First-principles data

When Ta$_5$N$_6$(21$\bar{3}$0) surface (space group P6$_3$/mcm) is calculated with r2SCAN, the E$_{vac}$ − E$_F$ is 3.8 eV.
When Y$_6$Zn$_{23}$ (space group Fm$\bar{3}$m) is calculated with r2SCAN, the E$_f$ is -0.4 eV/atom.
We ran HSE06 on kesterite-type ZnAg₂GeS₄ and found that its magnetic moment per atom is 0.0 μ_B/atom.
We ran r2SCAN+rVV10 on neutral $\mathrm{V_{Mo}}$ in Mo$_2$SeS$_3$ (space group P$\bar{6}$m2) (under molybdenum-rich conditions) and found that its formation enthalpy is 6.0 eV.
When Sc$_2$Pd$_3$Sn(11$\bar{2}$0) surface (space group P$\bar{3}$m1) is calculated with r2SCAN, the r2SCAN-calculated energy of nondissociative adsorption of CH$_4$ is -0.21 eV.
We ran r2SCAN+rVV10 on Cu2MgSiS4 (space group Pmn21) and found that its equilibrium crystal shape (ECS) flatness is 1.47, its percentage area of the main crystallographic form in the equilibrium habit is 35 % and its average surface energy of the equilibrium crystal shape is 0.565 J m-2.
Measurements on InS (Pnnm) find a smallest direct gap of 2.44 eV (single crystal, 300 K, optical measurements) and a density of 5.2 g/cm³ (orthorhombic, 298 K). When orthorhombic indium monosulfide is calculated with HSEsol, the theoretical minimum direct band gap is 2.48 eV, the crystal density is 5.18 g/cm³ and the E$_{compound}$ − E$_{competing}$ phases is -42 meV atom⁻¹.
Experiment gives V2C (phase not stated) a formation enthalpy of -0.5096 eV/atom (298 K). When divanadium carbide (space group Pbcn) is calculated with r2SCAN, the E$_f$ is -0.6 eV/atom.
We ran r2SCAN on Mg$_4$ZnO$_5$ (space group C2/m) and found that its optical dielectric constant calculated with r2SCAN is 3.28.
When the (110) surface of Ta4FeGe (space group P4/mcc) (slab: large) is calculated with r2SCAN, the r²SCAN adsorption energy of O is -2.69 eV.
When chromium (space group Im$\bar{3}$m) is calculated with r2SCAN, the E$_f$ is 0.0 eV/atom.
We ran r2SCAN on TiFeSb (space group F-43m) and found that its elongation of the equilibrium crystal habit is 1, its equilibrium crystal shape (ECS) flatness is 1, its percentage area of the main crystallographic form in the equilibrium habit is 48.5 %, its average surface energy of the equilibrium crystal shape is 1.57 J m-2, its E$_{form}$ (5 nm NP) is -0.137 eV/atom and its Wadell sphericity of the Wulff polyhedron is 0.97.
We ran r2SCANh on Zn$_{15}$BeTi$_{16}$O$_{48}$ (space group R3) and found that its E$_f$ is -2.7 eV/atom.
We ran r2SCAN+rVV10 on LaZn$_3$As$_3$ (space group Pnma) and found that its magnetic moment per atom is 0.0 μ_B/atom.
We ran r2SCAN on ZrNb$_3$N$_6$ (space group P2$_1$/m) and found that its crystal density is 6.86 g/cm³, its E$_{compound}$ − E$_{competing}$ phases is 27 meV atom⁻¹, its energy of cohesion is 6.62 eV/atom and its density of states at the Fermi level is 0.21 per eV per atom.
We ran r2SCAN+rVV10 on CuIn3Se5 (space group P1) and found that its equilibrium crystal shape (ECS) flatness is 1.05 and its percentage area of the main crystallographic form in the equilibrium habit is 20 %.
When Mn$_2$Fe$_3$Al$_4$ (space group P$\bar{3}$1m) (without spin polarization) is calculated with r2SCAN, the E$_f$ is 0.1 eV/atom.
When the (221) surface of FeCoPt2 (space group P4/mmm) is calculated with r2SCAN, the surface energy is 2.3 J m-2.
We ran r2SCAN on YPdGa2 (space group Cmcm) and found that its compression modulus is 107 GPa.
When cubic magnesium germanide(111) surface is calculated with r2SCAN+rVV10, the ionization potential (IP) is 3.4 eV.
We ran r2SCAN+rVV10 on YRhO3 (space group Pnma) and found that its theoretical VBM–CBM gap is 1.2 eV.
When AgCuHgSiSe4 (space group I-4) is calculated with r2SCAN+rVV10, the crystal density is 6.27 g/cm³, the E$_{compound}$ − E$_{competing}$ phases is 14 meV atom⁻¹ and the energy of cohesion is 3.26 eV/atom.
When SrGa$_2$Ge$_2$O$_8$ (space group C2/c) is calculated with HSE06, the theoretical minimum direct band gap is 5.18 eV.
We ran PET-MAD on tetragonal molybdenum monoboride(112) surface and found that its E$_{ads}$(H$_2$, molecular) (MLIP energies and geometries) is -0.40 eV.